compound  symmetry  experiment  theory  remark  volume [Å³ per atom]
orthorhombic zinc nitride fluoride (Zn2NF)  Fddd  -  MS1  -  11
cubic Be3CdS4  P-43m  -  PET-MAD-S 1.6 (machine-learned potential)  -  17
LaAlWO6  P312  -  r2SCAN+D3(BJ)  -  13
Sc2Ni3Zn  P63/mmc  -  PET-OMat-S (machine-learned potential)  -  14
monoclinic Zr3MoVRuSi3  Pm  -  PET-OMat-S (machine-learned potential)  -  16
monoclinic InAl2As2Sb  Cm  -  DFT-HSE06  -  27
monoclinic CdHgZn8S2Te8  Cm  -  Stillinger-Weber (force field)  -  27
hafnium indium carbide MAX phase  -  -  DFT-r2SCAN  -  18
orthorhombic CoNi3Al3  Imm2  -  EAM (force field)  -  12
tetragonal NbW3Rh4Ni8  I4/mmm  -  DFT-r2SCAN  -  13
tetragonal MoCr3Rh4  I4/mmm  -  SevenNet-l3i5 (machine-learned potential)  not the ground state  14
rutile VO2  P42/mnm  volume = 9.77 Å³/atom (diffraction)  DFT-r2SCAN  -  10
tetragonal NiAg2Cu4  I4mm  -  DFT-PBEsol  -  13
inverse Heusler Mn2CoSi  F-43m  -  DFT-PBEsol  -  11
monoclinic Sr3Cu4Al2  C2/m  -  PET-OMat-S (machine-learned potential)  -  23
monoclinic CoPt2Al4  C2/m  -  DFT-HSE06  -  14